Simulation summary

- TiGe (titanium germanide) (Pnma): r²SCAN bulk modulus 136 GPa
- ErFe4B (P6/mmm), (11-20) surface: r²SCAN surface energy σ 2.33 J m⁻²
- Zn3Hf2O7 (zinc hafnium oxide) (Cmc21), temperature: 300, mass of: Hf, mass: 47.9: Boltzmann equation in r2SCAN, with Hf's mass set to 47.9 share of κ_lat due to interband phonon tunnelling at room temperature (r2SCAN, Boltzmann equation, mass substitution on one element) 20.92 %, relative weight of four-phonon processes in the scattering of heat-conducting phonons at room temperature after changing the mass of one atomic species (r2SCAN Boltzmann transport) 7.1 %, phonon mean free path at 50% cumulative lattice thermal conductivity at room temperature (BTE, r2SCAN, one element's mass changed) 33.2 nm, lattice thermal conductivity along the a axis at room temperature from the Boltzmann transport equation in r2SCAN with the atomic mass of one element changed 3.80 W/(m·K), phonon thermal conductivity along the b axis at room temperature from r²SCAN Boltzmann transport calculations with the mass of one atomic species modified 3.64 W/(m·K), c-axis lattice thermal conductivity at room temperature from the Boltzmann transport equation in r2SCAN with the atomic mass of one element altered 3.69 W/(m·K)
- YAl3O6 (yttrium aluminum oxide) (C2/c): r²SCAN bulk modulus 171 GPa
- MoGdO4Br (P-1): r²SCAN (remark: the magnetic order is undecided) largest site-resolved magnetic moment 6.87 μB, volume magnetization μ0M 0.00 T, ferromagnetic stabilization energy relative to the lowest competing magnetic order 0.0 meV per magnetic atom
- Ba8SrB6N12 (Pm-3m): r²SCAN net magnetic moment μ 0.00 μ_B/atom
- Hf3Ga3C (hafnium gallium carbide) (Fd-3m), (331) surface: r²SCAN surface energy σ 1.58 J m⁻²
- FeHfCl6 (iron hafnium chloride) (P-31c), temperature: 300: Boltzmann equation in PET-OMat, on a structure that the potential relaxed and DFT didn't mean relative phonon linewidth at room temperature (BTE, machine-learning potential) 7.20 %, MLIP-BTE fraction of phonon thermal conductivity arising from intermode tunneling at room temperature 11.00 %, proportion of heat-carrying phonon scattering due to 4-phonon interactions at room temperature (Peierls-Boltzmann equation, machine-learning force field) 9.0 %, MLIP-BTE mean free path Λ50 at 50% thermal conductivity accumulation at room temperature 17.0 nm
- CuAs2O6 (C2/m): HSE calculated direct band gap 3.69 eV
- BaLa2ZnS5 (barium lanthanum zinc sulfide) (I4/mcm): HSE heat of formation -2.10 eV atom⁻¹
- Fe13Ge2 (iron germanide) (P-1), (023) surface: r²SCAN work function Φ 4.70 eV
- In2Cu2SeS3 (C2): HSE calculated direct band gap 1.09 eV, calculated band gap in the presence of spin-orbit coupling 1.08 eV; vs measured: CuInS1.5Se0.5 (alloy, I-42d): band gap = 1.3 eV (film, spray pyrolysis); CuInSe0.5S1.5 (alloy, I-42d): band gap = 1.33 eV (film, 295 K, optical transmission)
- Pm2Se3 (promethium selenide) (Pnma): HSE κL along a at room temperature (HSE06, BTE) 1.82 W/(m·K), HSE06 phonon thermal conductivity in the b direction at room temperature from Boltzmann transport theory 2.85 W/(m·K), component of the lattice thermal conductivity tensor along c at room temperature (DFT-HSE06, BTE) 1.78 W/(m·K), phonon mean free path at which the normalized cumulative κL reaches 0.5 (BTE with HSE06, T = 300 K) 13.6 nm, κL,avg (300 K, isotopically pure, BTE, HSE06) 2.18 W/(m·K), 4ph share of the total scattering rate of heat-carrying phonons at room temperature (HSE06 phonon BTE) 8.0 %
- ZrW7 intermetallic (Im-3m), (211) surface: r²SCAN surface energy σ 3.40 J m⁻²
- lanthanum platinum borocarbide(110) (I4/mmm): r²SCAN work function Φ 3.99 eV
- Rb2VF4 (rubidium vanadium fluoride) (I4/mmm): r²SCAN cell volume per atom 17.1 A^3/atom